{"compound": "antiperovskite Ca3SnO", "space_group": "Pm-3m, #221", "method": "r2SCAN+rVV10", "V/N [Å³/atom]": 22.3, "experiment": "volume = 22.59 Å³/atom (diffraction)"}
{"compound": "Sc4SiSe3", "space_group": "I4/mmm", "system": "+2% uniaxial strain along [100]", "method": "r2SCAN-L", "V/N [Å³/atom]": 20.7}
{"compound": "HfZrGe2O8", "space_group": "I-4m2, #119", "method": "r2SCAN+D3(BJ)", "V/N [Å³/atom]": 11.6}
{"compound": "NdRh2Pt3", "space_group": "Cmmm, #65", "method": "r2SCAN meta-GGA", "V/N [Å³/atom]": 17.8}